{"formula": "monoclinic K₄AuBr₂Cl", "sg": "P2/m", "xc": "DFT (PBEsol)", "Debye temperature from elastic constants [K]": 156.1}
{"formula": "Fe3Ge", "sg": "Pm-3m", "case": "-3% uniaxial strain along [111], other dimensions held", "xc": "DFT (r2SCAN)", "remark": "without LO-TO splitting", "highest phonon wavenumber at q = 0 (without LO–TO splitting) [1/cm]": 318}
{"formula": "KBa2ReO6", "sg": "Fm-3m", "xc": "vdW-DF3-opt2", "V/N [Å³ per atom]": 16}
{"formula": "Sc2YN3", "sg": "P21/m", "xc": "AK13", "orientationally averaged effective hole mass (harmonic average) [m0]": 0.396}
{"formula": "orthorhombic Sr₂CuSi", "sg": "Amm2", "xc": "DFT (PBEsol)", "heat of formation [eV atom⁻¹]": -0.3}
{"formula": "M'-type yttrium tantalate", "experimental value": "YTaO4 (C2/c): optical gap = 5.0 eV (single crystal, absorption edge from Tauc plots of polarized transmittance)", "xc": "hybrid DFT (HSE06)", "calculated minimum vertical band gap [eV]": 6.168}
{"formula": "rhombohedral Ni₄Au", "sg": "R3̄m", "case": "at 8 GPa", "xc": "DFT (r2SCAN)", "V/N [Å³ per atom]": 12}
{"formula": "Zn2AgGa", "sg": "P4/mmm", "xc": "PET-OMat-S (machine-learned potential)", "V/N [Å³ per atom]": 17}
{"formula": "trigonal Au₄Ge₄Bi₃Sb", "sg": "P3m1", "xc": "TPSS", "remark": "doubtful: it includes the strain energy of another functional's geometry", "mixing energy relative to AuGeBi and AuGeSb in the P3m1 structure [meV per atom]": 3.717}
{"formula": "rhombohedral NaLiTiTeO₆", "sg": "R3", "xc": "DFT (r2SCAN)", "volumetric mass density [g cm⁻³]": 4.261, "mean nearest-neighbour distance [Å]": 1.951, "unit cell dimension a [Å]": 5.175, "mean bond length at the Na site for 6-fold coordination [Å]": 2.357}
{"formula": "tetragonal Ti₄Fe", "sg": "I4/m", "xc": "DFT (r2SCAN)", "remark": "without LO-TO splitting", "highest phonon wavenumber at q = 0 (without LO–TO splitting) [1/cm]": 283}
{"formula": "LaNi4Zn", "sg": "Cmmm", "case": "on the lattice of LaPd4Zn", "xc": "DFT (PBEsol)", "remark": "without LO-TO splitting", "highest phonon wavenumber at q = 0 (without LO–TO splitting) [1/cm]": 190}
{"formula": "TaCuGa2", "sg": "P4/mmm", "xc": "BLYP", "density of states within about 0.2 eV of the Fermi energy [states/eV per atom]": 0.261, "average vF [10⁵ m/s]": 6.849}
{"formula": "tetragonal Mo₈Pd", "sg": "I4/mmm", "xc": "BLYP", "remark": "doubtful: it includes the strain energy of another functional's geometry", "heat of formation [eV atom⁻¹]": 0.1}
{"formula": "CsRbLi2Se2", "sg": "P4mm", "xc": "SG4", "lowest Γ-point phonon frequency excluding acoustic modes (imaginary reported as negative) [1/cm]": 60.91, "relative permittivity εr (electronic contribution, averaged over directions)": 4.412, "polarization-averaged long-wavelength refractive index": 2.101, "birefringence (ne − no)": -0.072}
{"formula": "tetragonal Ti₂W", "sg": "I4/mmm", "case": "-3% (001) biaxial strain", "xc": "HISS", "calculated VBM–CBM gap [eV]": 0.0}